When trigonal TaSi2C3 (space group P3m1) is calculated with DFT-PBEsol, the formation energy is -0.1 eV/atom.

We ran DFT-PBEsol on Na2CaNI (space group P4/mmm) (+1.5% uniaxial strain along [100]) (remark: doubtful: it includes the strain energy of another functional's geometry) and found that its energy relative to the unstrained cell is 2.419 meV/atom.

When orthorhombic MoTeO4 (space group Cmmm) is calculated with DFT (LDA), the density of states within about 0.2 eV of the Fermi level is 0.436 states/eV per atom, the spin polarisation near the Fermi level is 40.44 % and the largest spin moment on one atom is 1.119 μB.

We ran PET-OMAD-S (machine-learned potential) on rhombohedral ordered Al0.5Ga1.5O3 (space group R3) (-1.6% equibiaxial strain in (10-10)) and found that its volume is 9 Å³/atom.

We ran PBE+U on cubic Mn3Cr4O6F6 (space group I-43m) and found that its volume is 16 Å³/atom.

We ran DFT-PBE on tetragonal SnCoPF (space group P4/mmm) and found that its elastic constant C12 is 34.78 GPa, its elastic constant C13 is 32.26 GPa, its elastic constant C33 is 254.6 GPa, its elastic constant C44 is 16.29 GPa, its largest spin moment on one atom is 1.845 μB and its Poisson's ratio (Hill average) is 0.295.

We ran MACE-MPA-0 (machine-learned potential) on tetragonal Fe7PtMnNi5 (space group P4mm) and found that its elastic constant C44 is 114.8 GPa, its Poisson's ratio (Hill average) is 0.288, its longitudinal speed of sound in a polycrystal is 5.551 km/s, its transverse speed of sound in a polycrystal is 3.030 km/s and its elastic Debye temperature is 442.0 K.

We ran DFT-PBEsol on WMoO6 (space group P4/mmm) (remark: doubtful) and found that its density of states within about 0.2 eV of the Fermi level is 0.089 states/eV per atom.

When MnFe2Pd4Pt5 (space group Pmm2) is calculated with TPSS, the density of states within about 0.4 eV of the Fermi level is 0.839 states/eV per atom, the spin polarisation near the Fermi level is -26.09 % and the largest spin moment on one atom is 3.805 μB.

We ran DFT-PBE on monoclinic Nb6C5 (space group C2/m) (uniaxial strain ∥ [100]: -2.4%) and found that its density of states within about 0.4 eV of the Fermi level is 0.354 states/eV per atom, its energy relative to the unstrained cell is 8.739 meV/atom and its uniaxial stress, positive in tension is -9.346 GPa.

When InAlPSb (space group P3m1) (-2% biaxial strain in the (11-20) plane) is calculated with PET-MAD-S 1.6 (machine-learned potential), the volume is 27 Å³/atom.

When tetragonal H2S (space group P4_2nm) is calculated with HSE06@PBE, the calculated band gap is 5.8 eV.

When a freestanding sheet of CaPb3I8 is calculated with HSE06@PBE, the calculated band gap is 3.4 eV.

When trigonal Zr2GeO6 (space group P-3m1) is calculated with DFT-PBE, the volume is 11 Å³/atom.

We ran DFT-HSE06 on rhombohedral ScGa2AlSe6 (space group R3) and found that its calculated smallest direct gap is 1.650 eV.

We ran SevenNet-0 (machine-learned potential) on cubic Ca2TiMnO6 (space group Fm-3m) (remark: not the ground state) and found that its longitudinal speed of sound in a polycrystal is 7.918 km/s, its transverse speed of sound in a polycrystal is 4.462 km/s and its elastic Debye temperature is 658.6 K.

Experiment gives SiO2 (P3221) a volume of 12.58 Å³/atom (diffraction). When quartz (SiO2) (space group P3_221) is calculated with PET-OMAD-S (machine-learned potential), the volume is 13 Å³/atom.

We ran DFT-PBE on rhombohedral CdPb6Se2Te5 (space group R3m) and found that its calculated band gap is 0.7 eV.

We ran DFT-PBEsol on orthorhombic NaBCl4 (space group Cmcm) and found that its calculated smallest direct gap is 5.815 eV.

When V5Ga3Al (space group P63/mcm) is calculated with DFT-PBE, the net magnetic moment is 0.0 μB/atom.

When trigonal PtSnNb2Se8 (space group P3m1) is calculated with DFT (LDA) (remark: doubtful: it includes the strain energy of another functional's geometry), the formation energy is -0.6 eV/atom.

When rhombohedral Ti3NbCo8 (space group R3m) is calculated with SevenNet-l3i5 (machine-learned potential), the volume is 12 Å³/atom.

In experiments on WIr (Pmma), the volume is 14.78 Å³/atom (diffraction). When B19 WIr (space group Pmma) is calculated with PET-OMAD-S (machine-learned potential), the volume is 15 Å³/atom.

When GaBP2 (space group P-4m2) is calculated with DFT-PBEsol, the elastic constant C33 is 228.1 GPa, the elastic constant C44 is 100.8 GPa, the Poisson's ratio (Hill average) is 0.211, the Vickers hardness (empirical estimate) is 12.68 GPa, the longitudinal speed of sound in a polycrystal is 7.739 km/s and the transverse speed of sound in a polycrystal is 4.685 km/s.

We ran DFT (LDA) on Hf2SSe3 (space group P-3m1) (remark: doubtful: it includes the strain energy of another functional's geometry) and found that its formation energy is -1.4 eV/atom.

We ran MACE-MPA-0 (machine-learned potential) on hexagonal HgCd2S3 (space group P6_3mc) and found that its formation energy is -0.5 eV/atom.

When tetragonal K2CdHgCl6 (space group P4/mmm) (P = 3 GPa) is calculated with DFT-HSE06, the calculated band gap is 1.2 eV.

We ran DFT-PBEsol on rhombohedral Hf2Ta3C5 (space group R-3m) and found that its volume is 11 Å³/atom.

We ran AM05 on orthorhombic HfPN3 (space group Amm2) and found that its shear modulus (Hill average) is 67.69 GPa, its Young's modulus (Hill average) is 180.4 GPa, its Poisson's ratio (Hill average) is 0.332, its longitudinal speed of sound in a polycrystal is 6.766 km/s and its transverse speed of sound in a polycrystal is 3.390 km/s.

When BaSrZr2O6 (space group P4/mmm) is calculated with SevenNet-0 (machine-learned potential), the energy relative to the I-42m structure is 12.77 meV/atom.

When CuNbWO6 (space group R3) is calculated with DFT-PBE (remark: doubtful), the mean electron effective mass is 1.10 m_e.

Experiment gives unstrained GeO2 (hexagonal, quartz type, P3121) a band gap of 6.6 eV. We ran HSE06@PBE on α-quartz GeO2 (space group P3_121) (+2.4% biaxial strain parallel to (0001), zero out-of-plane strain) and found that its calculated band gap is 5.2 eV.